tetragonal InPd5As [P4/mmm] / r2SCAN / average volume per atom 16.2 Å3/atom
Ga2AlB2Sb5 [R3m] / HISS / average volume per atom 24.0 Å3/atom
Cu2CdSiSe2Te2 [Fmm2] / PBEsol / average volume per atom 24.6 Å3/atom
trigonal ordered Rb0.5K1.5NaAs [P3m1], -2% uniaxial strain along [11-20] / PBEsol / average volume per atom 32.3 Å3/atom
tetragonal Co2LaB2 [I4/mmm], at 12 GPa / SG4 / average volume per atom 11.9 Å3/atom
monoclinic Pt2HfS3Se3 [Cm] / rVV10 / average volume per atom 22.1 Å3/atom
orthorhombic HgAg2GeSe2Te2 [Fmm2] / LDA / average volume per atom 27.9 Å3/atom
cubic Si3As4 [Fd-3m] / r2SCAN / average volume per atom 19.8 Å3/atom
trigonal BiPbPtO6 [P312] / PBEsol / average volume per atom 14.0 Å3/atom
tetragonal Nb2W2Ta [I4/mmm] / MACE-MPA-0 (machine-learned potential) / average volume per atom 17.3 Å3/atom
Bi2WO6 [Aea2], at 8 GPa / r2SCAN / average volume per atom 12.8 Å3/atom; vs expt.: Bi2WO6 (Pca21) at ambient pressure: volume = 13.55 Å³/atom (diffraction)
monoclinic PbAgBrCl2 [Pm] / r2SCAN / average volume per atom 33.6 Å3/atom
tetragonal ordered RbNa0.5Li0.5Te [P-4m2] / r²SCAN-L / average volume per atom 34.4 Å3/atom
tetragonal MoKLiSe4 [I-4] / r2SCAN / average volume per atom 37.7 Å3/atom
monoclinic CoPt3Fe2 [C2/m] / HSE06 / average volume per atom 14.1 Å3/atom
monoclinic Sn2GeSe3 [Cm] / PBEsol / average volume per atom 24.7 Å3/atom
monoclinic Cu3NaO2 [P2] / r2SCAN / average volume per atom 14.3 Å3/atom
orthorhombic In4Ga2N3As3 [Pmm2] / r2SCAN / average volume per atom 19.6 Å3/atom
NiZnAs [F-43m] / r²SCAN+rVV10 / average volume per atom 14.6 Å3/atom
AlB2-type chromium diboride [P6/mmm], +0.75% biaxial strain in the (11-20) plane / r2SCAN / average volume per atom 7.9 Å3/atom; vs expt.: unstrained CrB2 (P6/mmm): volume = 7.82 Å³/atom (diffraction)
trigonal Ta3TiC2P2 [P3m1] / PBEsol / average volume per atom 13.0 Å3/atom
tetragonal ordered Mg0.25Cd0.25Hg0.5Se [I-42m], -1.6% uniaxial strain along [100] / r2SCAN / average volume per atom 28.4 Å3/atom
monoclinic Li3PTeSe3 [Cm] / optB88-vdW / average volume per atom 25.0 Å3/atom
monoclinic ordered NaLiCdSe1.5S0.5 [C2] / PET-MAD-S 1.6 (machine-learned potential) / average volume per atom 23.6 Å3/atom
cubic V (vanadium) [Im-3m], +1.5% uniaxial strain along [111] / AM05 / average volume per atom 13.0 Å3/atom; vs expt.: unstrained V (Im-3m): volume = 13.83 Å³/atom (diffraction)
W3RuCN [C2] / PBEsol (remark: doubtful: it relaxed to a cell whose proportions differ from the given one's by over 8%) / average volume per atom 11.9 Å3/atom
tetragonal PtW [P4/nmm] / HSEsol / average volume per atom 15.1 Å3/atom
orthorhombic PdHf2Si2 [Immm] / PET-OMat-S (machine-learned potential) / average volume per atom 16.7 Å3/atom
Ba4Pd2CuAuP4 [Imm2] / HSE06 / average volume per atom 24.4 Å3/atom
Co3Ge [Pm-3m] / HSE12s / average volume per atom 12.7 Å3/atom
cubic ordered MgTe0.25Se0.75 [Pm-3m], +2% biaxial strain in the (111) plane / HSE06 / average volume per atom 22.5 Å3/atom
cubic AuBa2P [Fm-3m], +1.5% biaxial strain in the (111) plane / PBEsol+D3 / average volume per atom 29.3 Å3/atom